Calculated properties

Ge substituting for Nb in A15 Nb3Pt (Pm-3n) (1 in 24) was studied in r2SCAN, where its lattice constant a equals 5.165 Å, its mean dopant–neighbour distance over the 14 closest atoms equals 3.004 Å and its volume change per atom equals -0.352 %.

NbW3SSe7 (Pm) was studied in r2SCAN+rVV10, where its lattice constant a equals 5.765 Å, its lattice parameter b equals 3.326 Å and its c lattice constant equals 12.93 Å.

Within PBEsol, Y3CoAlS7 (P63) is found to have a lattice constant a of 9.367 Å and a c lattice constant of 6.074 Å.

Hf4C2AsS (P-6m2) was studied in r2SCAN, where its lattice constant a equals 3.407 Å, its c lattice constant equals 12.20 Å, its mass per unit volume equals 11.44 g cm⁻³, its mean nearest-neighbour distance equals 2.403 Å and its shortest interatomic distance d_min equals 2.298 Å.

TiV5 (C2/m) was studied in r2SCAN, where its lattice constant a equals 4.348 Å, its lattice parameter b equals 12.67 Å and its c lattice constant equals 3.025 Å.

Ca replacing Pd (CaPd) in delafossite PdCoO2 (1 of 7 replaced) was studied in r2SCAN, where its lattice constant a equals 2.844 Å, its c lattice constant equals 17.97 Å, its mean dopant–neighbour distance over the 2 closest atoms equals 2.145 Å and its volume change per atom equals 2.579 %.

LaCuAl3 (Fmm2) was studied in r2SCAN, where its lattice constant a equals 6.060 Å, its lattice parameter b equals 6.062 Å, its c lattice constant equals 10.67 Å, its mass per unit volume equals 4.802 g cm⁻³, its mean nearest-neighbour distance equals 2.598 Å and its average distance from Al to its 4 nearest neighbors equals 2.612 Å.

Within r2SCAN, Ru replacing Al (RuAl) in NiAs-type aluminium phosphide (1 of 18 replaced) is found to have a lattice constant a of 3.616 Å, a c lattice constant of 5.611 Å, a mean dopant–neighbour distance over the 6 closest atoms of 2.473 Å and a volume change per atom of -0.672 %.

Within HSE06, P replacing N (PN) (5-fold site) in Li4Sr3Ge2N6 (C2/m) (1 of 18 replaced) is found to have a lattice constant a of 6.223 Å, a lattice parameter b of 10.06 Å, a c lattice constant of 6.343 Å, a mean dopant–neighbour distance over the 2 closest atoms of 2.348 Å and a volume change per atom of 3.127 %.

As measured, Sr2ZrMnO6 (Fm-3m) has a = 7.84 Å (polycrystal, X-ray diffraction). Within r2SCAN, Sr2ZrMnO6 (Fm-3m) (remark: not the ground state) is found to have a lattice constant a of 7.913 Å.

Ag replacing Ni (AgNi) (4-fold site) in Y2RuNi3Si4 (P-4m2) (1 of 12 replaced) was studied in r2SCAN, where its lattice constant a equals 3.965 Å, its c lattice constant equals 9.666 Å, its mean dopant–neighbour distance over the 4 closest atoms equals 2.512 Å and its volume change per atom equals 1.138 %.

Within PBEsol, Y2Co4Si3P (P4mm) is found to have a lattice constant a of 3.814 Å and a c lattice constant of 9.594 Å.

mercury indium sulfide (HgIn2S4) (I41/amd) was studied in r2SCAN, where its lattice constant a equals 7.737 Å and its c lattice constant equals 10.94 Å.

ScNiCu (I4mm) was studied in r2SCAN, where its lattice constant a equals 3.202 Å and its c lattice constant equals 8.344 Å.

Sc3Pd2In4 (P-6) was studied in r2SCAN, where its lattice constant a equals 7.718 Å and its c lattice constant equals 3.561 Å.

Within r2SCAN, S replacing I (SI) (site 1 of 2) in RbKPb2I6 (R3) (1 of 18 replaced) is found to have a lattice constant a of 8.634 Å, a c lattice constant of 21.74 Å, a mean dopant–neighbour distance over the 4 closest atoms of 3.012 Å and a volume change per atom of -2.775 %.

When SrMgGe (Pnma) is measured, a = 7.8, b = 4.56, c = 8.55 Å (on the paper's own axes). SrMgGe (Pnma) was studied in r2SCAN, where its lattice constant a equals 7.841 Å, its lattice parameter b equals 4.608 Å, its c lattice constant equals 8.558 Å, its mass per unit volume equals 3.965 g cm⁻³, its mean nearest-neighbour distance equals 2.952 Å and its shortest interatomic distance d_min equals 2.801 Å.

Within r2SCAN, Sb replacing Ca (SbCa) in a sheet of CaFAt (1 of 8 replaced) is found to have a lattice constant a of 4.124 Å, an out-of-plane distance between the outermost atoms of 6.171 Å, a mean dopant–neighbour distance over the 4 closest atoms of 3.082 Å and a relative variation of the area per atom of 2.890 %.

S substituting for Br (next to 6 K) in CsK2Br3 (P-3m1) (1 in 12) was studied in HSE06, where its lattice constant a equals 4.887 Å, its c lattice constant equals 11.83 Å, its mean dopant–neighbour distance over the 6 closest atoms equals 3.348 Å and its volume change per atom equals -0.328 %.

Fe replacing Ru (FeRu) in MoRu2Ni (P4/mmm) (1 of 16 replaced) was studied in r2SCAN, where its lattice constant a equals 3.799 Å, its c lattice constant equals 3.651 Å, its mean dopant–neighbour distance over the 12 closest atoms equals 2.646 Å and its volume change per atom equals -0.353 %.

Within r2SCAN, Pd replacing Rh (PdRh) (site 2 of 2) in La8Rh5Ag (I-4) (1 of 10 replaced) is found to have a lattice constant a of 9.184 Å, a c lattice constant of 8.922 Å, a mean dopant–neighbour distance over the 4 closest atoms of 2.940 Å and a volume change per atom of 0.611 %.

Fr2NaAlCl6 (Fm-3m) was studied in HSE06, where its lattice constant a equals 10.46 Å, its mass per unit volume equals 4.108 g cm⁻³, its mean nearest-neighbour distance equals 2.675 Å and its shortest interatomic distance d_min equals 2.349 Å.

Mg2Pd4AuBi (R-3m) was studied in r2SCAN, where its lattice constant a equals 4.550 Å, its c lattice constant equals 22.84 Å, its mass per unit volume equals 10.71 g cm⁻³, its mean nearest-neighbour distance equals 2.736 Å and its shortest interatomic distance d_min equals 2.686 Å.

Within r2SCAN, Ge substituting for Sn in MoSn2 (I4/mcm) (1 in 16) is found to have a lattice constant a of 6.753 Å, a c lattice constant of 5.401 Å, a mean dopant–neighbour distance over the 15 closest atoms of 3.254 Å and a volume change per atom of -1.186 %.

Nb replacing Ta (Nb_Ta) in Ta2V3Ni (R-3m) (1 of 8 replaced) was studied in PBEsol, where its lattice constant a equals 4.864 Å, its c lattice constant equals 12.38 Å, its mean dopant–neighbour distance over the 16 closest atoms equals 2.925 Å and its volume change per atom equals 0.064 %.

Measurements on LiSbS2 (R-3) find a = 13.902, c = 9.207 Å (experimental cell quoted from the ICSD). LiSbS2 (R-3) was studied in r2SCAN, where its lattice constant a equals 14.02 Å and its c lattice constant equals 9.398 Å.

Within r2SCAN, Mn replacing Sn (MnSn) in NaCl-type tin monoselenide (1 of 16 replaced) is found to have a lattice constant a of 5.991 Å, a mean dopant–neighbour distance over the 6 closest atoms of 2.832 Å and a volume change per atom of -1.530 %.

Within HSE06, Cl replacing I (ClI) (site 1 of 2) in a sheet of zirconium diiodide (ZrI2) (1 of 24 replaced) is found to have a lattice constant a of 3.717 Å, a lattice parameter b of 6.860 Å, an out-of-plane distance between the outermost atoms of 4.455 Å, a mean dopant–neighbour distance over the 3 closest atoms of 2.615 Å and a relative variation of the area per atom of -0.750 %.

Within r2SCAN, Ni replacing Rh (NiRh) in RhCo3Al4 (P4/mmm) (1 of 4 replaced) (remark: doubtful) is found to have a lattice constant a of 2.878 Å, a c lattice constant of 11.35 Å, a mean dopant–neighbour distance over the 14 closest atoms of 2.685 Å and a volume change per atom of -0.050 %.

Within r2SCAN, Co replacing Pd (CoPd) in PtPdNi6 (P4/mmm) (1 of 4 replaced) is found to have a lattice constant a of 3.606 Å, a c lattice constant of 7.201 Å, a mean dopant–neighbour distance over the 12 closest atoms of 2.501 Å and a volume change per atom of -0.954 %.

Vanadium replacing Ta in TaFe (Pm-3m) (1 of 16 replaced) was studied in r2SCAN (remark: doubtful), where its lattice constant a equals 3.055 Å, its mean dopant–neighbour distance over the 8 closest atoms equals 2.599 Å and its volume change per atom equals -0.663 %.

Within r2SCAN, MgCd3S4 (P-4m2) is found to have a lattice constant a of 4.124 Å and a c lattice constant of 11.62 Å.